Computed values

DFT (PBEsol) run on MgZnPb2Bi4 [P4/mmm], 2 + 2 superlattice finished: density = 10.11 g cm⁻³, average nearest-neighbor distance ⟨dNN⟩ = 3.233 Å, unit-cell parameter a = 3.926 Å, c = 28.57 Å, mean Mg–neighbor distance (10 nearest neighbors) = 3.306 Å, mean Zn–neighbor distance (10 nearest neighbors) = 3.247 Å
DFT (PBEsol) run on NbMoAs4 [#13], 2:2 superlattice finished: average DOS within approximately ±0.4 eV of the Fermi level = 0.389 states/eV per atom
DFT (PBEsol) run on trigonal BaSi2 [#164] finished: average DOS within approximately ±0.4 eV of the Fermi level = 0.374 states/eV per atom
HSE06 hybrid DFT run on HoCsSe2 [#166] finished: magnetic moment per atom = 1.00 Bohr magnetons per atom
SevenNet-0 (machine-learned potential) run on RhIn2 [#123] finished: V/N = 21.8 A^3/atom
DFT (PBEsol) run on FeNiPd3Au [#51], 2:2 superlattice finished: enthalpy of formation = -0.03 eV atom⁻¹
r2SCAN meta-GGA run on Y2CuInC [#123] (remark: doubtful: it includes the strain energy of another functional's geometry) finished: enthalpy of formation = -0.35 eV atom⁻¹
MACE-MPA-0 (machine-learned potential) run on Lu2NiIrAl4 [#12], 2:2 superlattice finished: enthalpy of formation = -0.76 eV atom⁻¹
r2SCAN meta-GGA run on Ba3PtPd4Au4 [#3], 2:2 superlattice finished: density = 11.68 g cm⁻³, average nearest-neighbor distance ⟨dNN⟩ = 2.891 Å, unit-cell parameter a = 9.792 Å, lattice constant b = 5.682 Å, c = 9.871 Å, β (conventional cell) = 109.4 degrees
PBEsol+D3(BJ)-ATM run on TiNbC [#156], 3:3 superlattice finished: average DOS within approximately ±0.4 eV of the Fermi level = 0.735 states/eV per atom
OFR2 run on Zr2TaSb [#123] finished: average DOS within approximately ±0.4 eV of the Fermi level = 0.642 states/eV per atom
HSEsol run on ScZrP2 [R-3m] finished: average DOS within approximately ±0.4 eV of the Fermi level = 0.307 states/eV per atom
PET-MAD-S 1.6 (machine-learned potential) run on Sr4CaCdN2Bi2 [#123], 1:1 superlattice finished: enthalpy of formation = -0.97 eV atom⁻¹
r2SCAN meta-GGA run on ordered Ba0.5Ca0.5S0.5Te0.5 [#11] finished: enthalpy of formation = -2.16 eV atom⁻¹
r²SCAN-L run on ordered Ga0.5Al0.5Se0.5S0.5, ultrathin sheet, bilayer, 0° twist, Se atop S (remark: doubtful) finished: ionisation energy = 5.08 eV
MACE-MPA-0 (machine-learned potential) run on Nb2Ir3Ru3 [#187], 1:1 superlattice finished: V/N = 15.0 A^3/atom
MACE-MPA-0 (machine-learned potential) run on WV4Al [#216] finished: V/N = 14.3 A^3/atom
r²SCAN+D3(BJ) run on AlTe [#225] finished: enthalpy of formation = -0.22 eV atom⁻¹
DFT (PBEsol) run on Ti3Si [#59] finished: enthalpy of formation = -0.52 eV atom⁻¹
r²SCAN+rVV10 run on GeSb2Se4, ultrathin sheet finished: enthalpy of formation = -0.19 eV atom⁻¹
r2SCAN meta-GGA run on Sn [#191] finished: unit-cell parameter a = 3.225 Å, c = 3.047 Å, density = 7.181 g cm⁻³, average nearest-neighbor distance ⟨dNN⟩ = 3.047 Å, mean Sn–neighbor distance (8 nearest neighbors) = 3.181 Å [observed: Sn (white tin (β, body-centred tetragonal), I41/amd): density 7.3 g/cm³]
PBEsol+DMFT run on YFeC2 [Cc] finished: largest screened d-shell local moment in the paramagnetic phase = 0.496 μB, max. instantaneous d moment = 1.790 μB, mass enhancement factor = 1.599
EAM (force field) run on Ta2WTi [#123] finished: Hill shear modulus = 74.10 GPa, Young's modulus (Voigt–Reuss–Hill average) = 196.1 GPa, elastic modulus C11 = 251.3 GPa, elastic modulus C12 = 150.5 GPa, elastic modulus C13 = 155.9 GPa, elastic modulus C33 = 236.1 GPa
DFT-LDA run on alpha-Ti finished: V/N = 16.1 A^3/atom [observed: volume 17.64 Å³/atom (diffraction)]